formula & space group & system & observed & functional & remark & theoretical E$_g$^dir [eV] \\
\hline
scheelite-type ZrGeO$_4$ & - & (001) face, slab thickness = 5.3 Å & - & PBE0@PBE & - & 6.601 \\
β-Si$_3$N$_4$ & No. 176 & - & Si3N4 (c (cubic), Fd-3m): band gap = 4.8 eV & HSEsol & - & 5.908 \\
orthorhombic GeSc$_2$SeTe$_3$ & No. 44 & (010) face, slab thickness = 8.8 Å & - & HSE03 & - & 1.104 \\
rhombohedral SnBi$_2$Se$_2$Te$_2$ & No. 160 & two-dimensional (2D) nanosheet, layer count 1 & - & r2SCAN meta-GGA & - & 0.559 \\
zinc-blende InP & F-43m & (110) surface, 6.3 Å film & bulk InP (zincblende, F-43m): band gap = 1.34 eV (300 K, direct) & RPBE+D3(BJ) & - & 1.204 \\
monoclinic ordered GeS$_{0.5}$Te$_{0.5}$ & No. 8 & - & - & HSE06@PBE & - & 0.764 \\
cubic RuTe$_2$ & - & - & - & DFT (PBEsol) & doubtful: the gap is so narrow that the bands may be crossed or inverted & 0.303 \\
demicheleite-(I) (BiSI) & Pnma & (010) surface, 8.3 Å film & bulk BiSI (Pnma): smallest direct gap = 1.63 eV (room-temperature photoluminescence peak) & HSE06@PBE & - & 2.978 \\
CdGeN$_2$ & - & (11$\bar{2}$0) surface slab, thickness: approx. 8 Å, indexing: ordered cell, substitution: Zn for outermost Cd & - & HSEsol & doubtful: the step to a band edge, which was taken from another method's bands, may not hold here & 0.726 \\
tetragonal ordered Mg$_{0.8}$Cd$_{0.2}$S & No. 119 & - & - & DFT (PBEsol) & - & 2.597 \\
hexagonal NaBaP & No. 189 & (10$\bar{1}$0) face, slab thickness = 6.8 Å & - & DFT (PBE) & - & 0.559 \\
tetragonal Sr$_2$HfSnO$_6$ & No. 87 & (100) face, slab thickness = 11.3 Å & - & DFT-LDA & - & 2.850 \\
rhombohedral GeBi$_2$Te$_4$ & No. 166 & two-dimensional (2D) nanosheet, layer count 1 & bulk GeBi2Te4 (R-3m): band gap = 0.23 eV & PW91 & - & 1.112 \\
ZrTiSeS5 & Pm & sheet, 1 layer & - & DFT-LDA & - & 0.534 \\
orthorhombic PbSn$_3$O$_4$ & No. 25 & - & - & revPBE+D3(BJ) & - & 1.665 \\
rhombohedral CdCl$_2$ & No. 166 & two-dimensional (2D) nanosheet, 4-layer & bulk CdCl2 (R-3m): band gap = 6.4 eV (single crystal, near-normal-incidence reflectance) & HSE06@PBE & - & 4.897 \\
MgO & Fm-3m & (110) surface, 10.5 Å film & bulk MgO (rocksalt, Fm-3m): band gap = 7.5 eV (direct) & DFT (PBE) & - & 2.049 \\
Ge2PBr & Pmn21 & - & - & HSE06@PBE & - & 1.698 \\
wurtzite CdTe & No. 186 & - & CdTe (P63mc): band gap = 1.47 eV (film, UV-Vis absorption) & HSE06@PBE & - & 1.499 \\
chalcopyrite CuInSe$_2$ & No. 122 & (110) face, slab thickness = 8.2 Å & bulk CuInSe2 (chalcopyrite, I-42d): band gap = 1.02 eV & HSE06 hybrid DFT & - & 1.579 \\
rock-salt YN & Fm-3m & (110) surface, 6.9 Å film & bulk YN (Fm-3m): smallest direct gap = 1.45 eV (powder, optical absorption edge) & HSE06@PBE & - & 1.919 \\
trigonal Cd$_3$Zn$_3$TeS$_2$Se$_3$ & No. 157 & (10$\bar{1}$0) face, slab thickness = 18.9 Å & - & DFT (PBE) & - & 1.288 \\
orthorhombic K$_4$HfCS$_6$ & No. 44 & (010) face, slab thickness = 11.3 Å & - & rSCAN & - & 2.113 \\
PbSnSe2 & R-3m & (11-20) surface, 8.5 Å film & - & DFT (PBE) & - & 0.841 \\